Simulation summary

According to DFT-r2SCAN, AgLaY (Cmcm) has an intrinsic resistivity at 300 K of 73 μΩ·cm.
At the PBEsol+DMFT level, NaPVO₄ (I4̄) (fixed NaBVO₄ cell) shows a maximum PM-phase persistent d-shell moment of 2.898 μB and an instantaneous d-shell moment (maximum over sites) of 2.960 μB.
According to DFT-r2SCAN, CdZn₅S₆ (R3m) has a lowest optical-branch frequency at the BZ center (negative for an imaginary mode) of 34.60 1/cm, a direction-averaged lattice contribution to the thermal conductivity at 300 K of 12.49 W/m-K, a κL perpendicular to c at 300 K of 14.16 W/m-K, a c-axis κ_lat at 300 K of 9.147 W/m-K and an average lattice thermal conductivity of the isotopically pure crystal at 300 K of 13.24 W/m-K.
At the DFT-PBEsol level, Cs2KInBr4 (P2/m) (remark: doubtful) shows a direction-averaged hole mass mh (harmonic mean) of 1.127 m_e.
According to optB88-vdW, La4SnSe3 (I4/mmm) (-0.8% uniaxial strain along [100]) has a D(E) averaged from about 0.2 eV below to about 0.2 eV above EF of 0.488 states/eV per atom.
At the PET-OMAD-S (machine-learned potential) level, IrSnTe₄ (C2/m) shows an E_f of -0.2 eV atom⁻¹.
According to DFT-r2SCAN, Nb₄Rh₄Sn₃Sb (P4̄3m) ((111) plane strained biaxially by +0.5%) has a D(E) averaged from about 0.4 eV below to about 0.4 eV above EF of 0.887 states/eV per atom, an energy relative to the unstrained structure of 0.801 meV atom⁻¹ and an avg. in-plane stress (+ = tension) of 1.285 GPa.
According to PBEsol+DMFT, TiSSe (P6₃mc) has a maximum PM-phase persistent d-shell moment of 0.042 μB, an instantaneous d-shell moment (maximum over sites) of 1.457 μB and a quasiparticle mass renormalisation of 1.091.
At the HLE16 level, Sr2ZnO2Cl2 (C2/m) shows a direction-averaged hole mass mh (harmonic mean) of 3.270 m_e.
At the rigid-ion Morse (force field) level, MgZn₃Ge₂O₈ (Cm) (remark: doubtful: the cell and its end members may not have kept one structure) shows a mixing enthalpy with respect to Cmc21 Mg₂GeO₄ and Cmc21 Zn₂GeO₄ of 4.748 meV atom⁻¹.
At the vdW-DF2 level, SiBr4 (I-42m) (at 2 GPa) shows an atomic volume of 31 Å3/atom. When SiBr4 (P21/c) at ambient pressure is measured, the volume is 33.91 Å³/atom (147 K, diffraction).
At the DFT-HSE06 level, PtAg (Pm3̄m) shows a calculated band gap Eg of 0.0 eV.
According to DFT-PBEsol, GaAl₂B₂Sb₅ (R3m) (uniaxial strain ∥ [0001]: -1.5%) has a lowest optical-branch frequency at the BZ center (negative for an imaginary mode) of 34.37 1/cm.
At the PET-MAD-S 1.6 (machine-learned potential) level, HfZrB₄ (Pmma) (SL with (m, n) = (2, 2)) shows an atomic volume of 10 Å3/atom.
According to DFT-PBEsol, Ti₂NbAl₃ (Cmmm) has an atomic volume of 16 Å3/atom.
At the PET-OMAD-S (machine-learned potential) level, In₂BBi₃ (Cm) shows an atomic volume of 25 Å3/atom.
At the RPA@r2SCAN level, PtAlO₄ (Cmmm) shows an E_f of -1.6 eV atom⁻¹.
At the DFT-HSE06 level, Y₂ScGaN₄ (Pmmm) (fixed Y₂ScInN₄ cell) (remark: without LO-TO splitting) shows a highest Γ-point phonon frequency of 619 1/cm.
At the SevenNet-l3i5 (machine-learned potential) level, IrIn₂ (P4/mmm) (remark: doubtful: it relaxed to a cell whose proportions differ from the given one's by over 8%) shows a C44 of 15.62 GPa, an isotropic Poisson ratio (VRH) of 0.375, a polycrystalline longitudinal sound velocity of 3.272 km/s, a transverse sound velocity vt of the polycrystalline aggregate of 1.465 km/s and a ΘD (elastic) of 176.5 K.
At the DFT-PBEsol level, LiTlZrF₆ (P312) ((0001) plane strained biaxially by -3%) shows a lowest optical-branch frequency at the BZ center (negative for an imaginary mode) of 48.88 1/cm, an average electronic part of the relative permittivity of 2.429, an orientationally averaged refractive index in the long-wavelength limit of 1.559 and a linear birefringence (e-ray index minus o-ray index) of 0.038.
At the HISS+SOC level, Hf₂ZrGa₃Al₆ (Fmmm) shows an atomic volume of 17 Å3/atom.
According to r2SCAN+D4, Rb₂BaSrI₆ (R3) has a CBM effective mass of 0.36 m_e.
At the DFT-HSE06 level, Sr₄Au₄As₃P (Imm2) ((001)-plane biaxial strain: -1.5%, cell clamped out of plane) shows a lowest optical-branch frequency at the BZ center (negative for an imaginary mode) of 25.41 1/cm.
At the PBEsol+DMFT level, Ta₃Ru (Cmcm) shows a calculated band gap Eg of 0.0 eV.